Cd3Be2Se2Te3 (R3m, rhombohedral) by PET-OMAD-S (machine-learned potential) (remark: without LO-TO splitting) → maximum zone-center phonon frequency (no LO-TO splitting) 489 cm-1
C (Fd-3m, cubic) by LDA → cell volume per atom 5.5 Å3/atom [experiment: volume 5.67 Å³/atom (323 K, diffraction)]